Formula; Space group; Case; Method; Remark; Result; lab value
S3 Se1 Sn2; Pm; nanosheet, 2 layers; PET-OMat-S+D3(BJ) (machine-learned potential); -; energy of cleavage 0.34 J/m^2; -
Ge1 P3; R3̄m; neutral Ge-on-P antisite defect, 32-atom cell; PBE; -; DOS within ~0.4 eV of E_F 0.220 states/eV per atom; -
Bi1 Na1 Te2; R3̄m; Sn incorporated on the Bi sublattice, 1 in 7; PBE; doubtful: the moment doesn't fit the electron count, so bands are partly filled on this k-mesh; "net spin magnetisation per cell 0.750 μ_B; maximum spin magnetic moment on a single atom 0.110 μ_B"; -
α-quartz GeO₂; -; -; SevenNet-0 (machine-learned potential); -; average volume per atom 14.3 Å³/atom; volume = 13.54 Å³/atom (298 K, diffraction)
Ge1 Hf2 O8 Si1; I4̄; -; HSE06@PBE; -; calculated bandgap 6.24 eV; -
W2Mo; P-3m1; (10-10) surface, 11.6 Å film; PBE; doubtful: it includes the strain energy of another functional's geometry; surface energy per unit area 3.58 J/m^2; -
Br1 Cd2 Cl1 H2 O2; P3m1; -; HSE06; -; calculated smallest valence-to-conduction band gap at the same k-point 2.982 eV; -
Si5 Sn1; Imm2; -; PW91; -; "calculated max. energy gap near E_F 0.336 eV; calculated energy separation between the highest filled and lowest empty states 0.336 eV"; -
epsilon-InSe; P6̄m2; nanosheet, 1 layer; PBE+D3(BJ); -; electron affinity χ 4.33 eV; InSe (layered, R3m): electron affinity = 4.45 eV (few layers)
Cl2 I1 Li3; I4/mmm; -; PET-OMAD-S (machine-learned potential); -; ΔH_f -1.64 eV per atom; -
Ge2 N6 Si1 Zn3; C2/m; neutral Zn vacancy (site 1 of 2), 36-atom cell, from the pure elements; PET-OMat-S+D3(BJ) (machine-learned potential); -; ΔE_f 1.92 eV; -
cuprostibite (Cu₂Sb); -; (001) surface, 12.3 Å film; r2SCAN+SOC; doubtful: it includes the strain energy of another functional's geometry; surface energy per unit area 0.55 J/m^2; -